Formula; Symmetry; Case; measured; Functional; Remark; Result
orthorhombic As4CaCs2In2Rb2; Pccm; -; -; hybrid DFT (HSE06); -; computed lowest direct bandgap 1.28 eV
rhombohedral AlGeLaO6Sr(11-26) surface; R3; -; -; DFT (r2SCAN); -; surface energy σ 1.47 J m⁻²
RuBe8Ge7P16; P-4; (103) surface; -; DFT (r2SCAN); may be polar; surface energy σ 1.23 J m⁻²
Sr3SnTe4; R-3m; (01-15) surface; -; DFT (r2SCAN); -; surface energy σ 0.33 J m⁻²
rhombohedral chromium molybdate; R-3; -; -; r²SCAN+U; -; formation energy -2.06 eV/atom
monoclinic BrI4Pb2Rb(001) surface; C2/m; -; -; band alignment in G0W0 (on r²SCAN's bands); about 1.5 eV less on a face of like energy; G0W0 driving force for photocatalytic hydrogen evolution at pH 7 1.18 eV
hexagonal B6Bi4Hf12Pb5; P-62m; -; -; r²SCAN, harmonic; -; "minimum optical phonon frequency at q = 0 (r2SCAN, imaginary given as negative) 20 cm-1; highest zone-centre mode frequency from r²SCAN, neglecting LO–TO splitting 622 cm-1; lowest phonon frequency at cell-doubling wave vectors from r2SCAN (negative values denote imaginary modes) -1 cm-1; r²SCAN maximum phonon frequency ω_max 638 cm-1"
rhombohedral C2Nb3Sn2; R-3m; -; -; DFT (PBEsol); -; magnetic moment per atom 0.00 μB per atom
monoclinic N2Te3Y4; C2/m; -; -; a learned potential, on a structure that the potential relaxed and DFT didn't; -; "volume after relaxation with a machine-learning interatomic potential instead of DFT 24.39 A^3/atom; E_f (MLIP energy and geometry, not DFT-relaxed) -1.736 eV/atom; ML-potential decomposition energy (negative if stable, structure relaxed by the potential and not by DFT) 52 meV per atom"
B2 PtAl; Pm-3m; -; -; DFT (r2SCAN); -; bulk modulus B0 205 GPa
tetragonal Ga2MgN4Si; I-42m; -; -; DFT (r2SCAN); -; atomic volume 11.0 A^3/atom
orthorhombic lead uranate(100) surface; Pbcm; -; -; HSE06, as a correction to r²SCAN+rVV10; -; "ionization energy (HSE06) 5.26 eV; hybrid-functional (HSE06) electron affinity at the most stable facet 2.13 eV"
cubic LiS8Sn4(211) surface; F-43m; -; -; DFT (r2SCAN); -; surface energy σ 0.23 J m⁻²
tetragonal BaCaSi; P4/nmm; -; -; r²SCAN+rVV10; -; atomic volume 33.3 A^3/atom
triclinic Cs7InSe16Zn12; P1; -; -; hybrid DFT (HSE06); -; computed bandgap 3.07 eV
orthorhombic germanium; Cmcm; -; Ge (Fd-3m): volume 22.64 Å³/atom (298 K, diffraction); r²SCAN+rVV10; -; atomic volume 24.4 A^3/atom
HfGeTe; P4/nmm; -; -; DFT (r2SCAN); -; bulk modulus B0 40 GPa
tetragonal HfNi2Si2; I4/mmm; -; -; DFT (r2SCAN); -; magnetic moment per atom 0.00 μB per atom
tetragonal K2Te6Zn5; P-4m2; -; -; r²SCAN+rVV10, with faces that a learned potential relaxed and DFT didn't; -; formation energy of a 5 nm nanoparticle from MLIP-relaxed slabs (no DFT relaxation) -0.581 eV/atom
tetragonal BaCoO6SrU; P42/n; -; -; r²SCAN+U; the magnetic order is undecided; magnetic moment per atom 0.00 μB per atom
triclinic Ga4Hg4InKS6Se6; P1; -; -; DFT (r2SCAN); -; atomic volume 26.1 A^3/atom
Y3Sc7O14; Cm; (102) surface; -; DFT (PBEsol); -; surface energy σ 1.30 J m⁻²
rhombohedral N7RbSc3Ti3; R3m; -; -; DFT (r2SCAN); -; magnetic moment per atom 0.00 μB per atom
rhombohedral Al6MgO32PdV8; R3; -; -; r²SCAN+rVV10; -; magnetic moment per atom 0.00 μB per atom
Cs2B3ON3; P321; -; -; hybrid DFT (HSE06); -; computed bandgap 1.47 eV
TaW2MoTcO15; P-1; -; -; DFT (r2SCAN); -; "ρ_calc 5.82 g/cm3; energy relative to competing phases 23 meV per atom; cohesive energy (E_coh) 6.09 eV/atom"
LiSr2AsSe; P63/mmc; (10-11) surface; -; r²SCAN+rVV10; may be polar; surface energy σ 0.93 J m⁻²
trigonal IrMg31O72TiV15; P3; -; -; DFT (r2SCAN); -; atomic volume 10.0 A^3/atom
MgTi4C3N2; R-3m; -; -; DFT (r2SCAN); -; bulk modulus B0 242 GPa
YTiSi; I4/mmm; -; -; DFT (r2SCAN); -; "largest atom-resolved magnetic moment 0.92 Bohr magnetons; magnetic polarization J 0.34 T; absolute value of the spin polarization at EF 33 %; ferromagnetic stabilization energy relative to the lowest competing magnetic order 80 meV per magnetic atom"
tetragonal CsLiS4W(100) surface; I-4; against: water; -; HSE06, as a correction to r²SCAN+rVV10; -; "ionization energy (HSE06) 6.74 eV; electron affinity (EA) from the HSE06 hybrid functional 3.94 eV"
orthorhombic arsenic trioxide; Pnn2; -; "As2O3 (monoclinic, P21/c): band gap 4.0 eV; As2O3 (phase not stated): band gap 4.0 eV"; hybrid DFT (HSE06); -; "computed lowest direct bandgap 5.34 eV; computed fundamental gap including spin–orbit effects 5.24 eV"